DFT results

At the r2SCAN+U level, MnPtSO6 (space group P-31c) shows a volumetric mass density of 6.75 g/cm3 and a formation energy with respect to competing phases of 320 meV atom⁻¹.
At the r2SCAN+rVV10 level, o-Zr3N4 shows a volumetric mass density of 6.34 g/cm3, a formation energy with respect to competing phases of -37 meV atom⁻¹ and an atomisation energy per atom of 7.18 eV atom⁻¹. Experimentally, Zr3N4 (phase not stated) has a density of 5.9 g/cm³.
According to r2SCAN, La3AlO (space group Pm-3m) has an electrical resistivity due to phonon scattering at room temperature in the direction of highest conductivity (r²SCAN plus any spin-orbit coupling correction) of 24.58 μΩ cm.
At the Eliashberg theory (on r2SCAN's linear response, with PBEsol's spin-orbit correction) level, Ac3GeSe2 (space group Immm) shows a Sommerfeld constant from r2SCAN with any spin-orbit coupling correction included of 5.44 mJ/(mol K²), an anisotropic Migdal–Eliashberg critical temperature Tc (r²SCAN, SOC-corrected where applicable) of 0.0 K, an electron-phonon coupling strength of 0.25, a superconducting critical temperature Tc (isotropic Migdal–Eliashberg, r2SCAN, with any spin–orbit coupling correction) of 0.0 K, a λ⟨ω²⟩ (r2SCAN, with any SOC correction) of 46 meV² and a logarithmic moment ω_log of the Eliashberg spectral function at the r2SCAN level, after any spin-orbit correction of 12.2 meV.
At the HSE06 level, TlDyTe2 (space group R-3m) (temperature: 300) shows a lattice thermal conductivity along the most conductive direction at room temperature from the Boltzmann transport equation with HSE06 of 0.90 W m-1 K-1, a HSE06-BTE average κ_lat at room temperature with no isotope scattering of 0.81 W m-1 K-1, a relative weight of the four-phonon channel in the scattering of phonons that carry heat, from HSE06-based Boltzmann transport at room temperature of 22.0 %, a phonon mean free path at 50% cumulative lattice thermal conductivity at room temperature (BTE, HSE06) of 8.9 nm, an a-axis lattice thermal conductivity at room temperature (BTE, HSE06) of 0.90 W m-1 K-1 and a κL along b at room temperature (BTE, HSE06) of 0.90 W m-1 K-1.
According to r2SCAN+rVV10, Li5Sr2Al5 (space group Pmmm) has a modulus of elasticity in shear of 31 GPa and a Young's modulus E of 72 GPa.
At the r2SCAN level, Zn2GeS4 (space group I-42m) (temperature: 300) shows a largest principal value of the r2SCAN BTE lattice thermal conductivity tensor at room temperature of 16.78 W m-1 K-1, an isotope-pure κph at room temperature, averaged over directions (BTE, r2SCAN) of 13.11 W m-1 K-1, a 4ph scattering rate Γ_4ph normalised by the total rate for heat-carrying modes at room temperature (BTE with r2SCAN force constants) of 9.8 %, a phonon mean free path at which the normalized cumulative κL reaches 0.5 (BTE with r2SCAN, T = 300 K) of 154.1 nm, an a-axis lattice thermal conductivity at room temperature (r2SCAN, phonon BTE) of 10.40 W m-1 K-1 and a lattice thermal cond. κ_latt ∥ b (T = 300 K, r2SCAN, Boltzmann eq.) of 10.40 W m-1 K-1.
At the r2SCAN+rVV10 level, the (21-31) facet of Lu3NiRhIn4 (space group P-6) (no spin) shows an E_surf of 1.5 J/m2.
According to r2SCAN, TiWB2 (space group Amm2) has a volumetric mass density of 10.28 g/cm3, a formation energy with respect to competing phases of 12 meV atom⁻¹, an atomisation energy per atom of 7.07 eV atom⁻¹ and a DOS at the Fermi level of 0.18 per eV per atom.
At the r2SCAN level, Li2Au6Ga (space group P42/mnm) shows a mean atomic volume of 16 Å3/atom.
According to HSE06+D3, Ba2OTe (space group P4/nmm) has an enthalpy of formation of -2.5 eV atom⁻¹.
At the r2SCAN level, IrV3O9 (space group C2/c) shows a volumetric mass density of 4.07 g/cm3, a formation energy with respect to competing phases of 4 meV atom⁻¹ and an atomisation energy per atom of 5.76 eV atom⁻¹.
At the r2SCAN's bands fitted to HSE06's (with spin-orbit coupling) level, Ba3BiN (space group P63/mmc) shows a bandgap of the input band structure (HSE06 with SOC) of 0.99 eV.
According to r2SCAN, the (100) surface of BeSiSb2 (space group I-42d) has an E_surf of 0.8 J/m2.
According to r2SCAN+rVV10, LiHf3Se6 (space group P-3m1) has a spin polarization of the current (negative for minority spin) of 0.00 %, an rms electron velocity at the Fermi level of 5.15 10⁵ m/s, a minimum plasma energy ħω_p over all directions of 0.31 eV, a ρλ product of 35.5 10⁻¹⁶ Ω m², a ρλ along the best axis of 23.7 10⁻¹⁶ Ω m² and a plasma frequency along the a axis of 3.30 eV.
At the the bands' velocities (r2SCAN, with PBEsol's spin-orbit correction) level, TcIr (space group P-6m2) shows a plasma frequency (r2SCAN, with any SOC correction) of 7.73 eV.
At the r2SCAN0 level, SrDy2O4 (space group Pnma) shows a volumetric mass density of 7.84 g/cm3 and a formation energy with respect to competing phases of -9 meV atom⁻¹.
At the r2SCAN level, half-Heusler TiPdSn (space group F-43m) shows an a-axis lattice thermal conductivity at room temperature (r2SCAN, phonon BTE) of 14.55 W m-1 K-1, a lattice thermal cond. κ_latt ∥ b (T = 300 K, r2SCAN, Boltzmann eq.) of 14.55 W m-1 K-1, a κL,c(300 K) from DFT (r2SCAN) + phonon BTE of 14.55 W m-1 K-1, a phonon mean free path at which the normalized cumulative κL reaches 0.5 (BTE with r2SCAN, T = 300 K) of 95.1 nm, an isotope-pure κph at room temperature, averaged over directions (BTE, r2SCAN) of 15.19 W m-1 K-1 and a 4ph scattering rate Γ_4ph normalised by the total rate for heat-carrying modes at room temperature (BTE with r2SCAN force constants) of 4.7 %.
At the r2SCAN+rVV10 level, Ag2GeS3 (space group Cmc21) shows a mean atomic volume of 22 Å3/atom. Experimentally, it has a volume of 22.06 Å³/atom (diffraction).
At the r2SCAN level, the (01-12) facet of PaV3O6 (space group R3) (remark: may be polar) shows an E_surf of 1.3 J/m2.
According to Boltzmann equation in PBEsol, with Mg's mass set to 112.4, chalcopyrite MgSiAs2 (temperature: 300, mass of: Mg, mass: 112.4) has a mean lattice thermal conductivity at 300 K by the Boltzmann equation in PBEsol, with one element's mass changed of 6.66 W/(m K), a lattice thermal conductivity in its best direction at 300 K by the Boltzmann equation in PBEsol, with one element's mass changed of 6.98 W/(m K), a lattice thermal conductivity in its worst direction at 300 K by the Boltzmann equation in PBEsol, with one element's mass changed of 6.04 W/(m K), a ratio of the best direction's lattice thermal conductivity to the worst's at 300 K by the Boltzmann equation in PBEsol, with one element's mass changed of 1.16, a mean lattice thermal conductivity with one isotope of each element at 300 K by the Boltzmann equation in PBEsol, with one element's mass changed of 6.90 W/(m K) and a mean width of the phonons, as a share of their frequency, at 300 K by the Boltzmann equation in PBEsol, with one element's mass changed of 0.92 %.
At the linear response in r2SCAN level, CaCo2Si2 (space group I4/mmm) shows an electron-phonon coupling strength of 0.18.
According to r2SCAN, CuZr4S8 (space group F-43m) has a compression modulus of 66 GPa.
According to HSE06, ordered Hg0.8Cd0.2Se (space group I-4m2) (temperature: 300) has a relative weight of the four-phonon channel in the scattering of phonons that carry heat, from HSE06-based Boltzmann transport at room temperature of 39.0 % and a phonon mean free path at 50% cumulative lattice thermal conductivity at room temperature (BTE, HSE06) of 46.2 nm.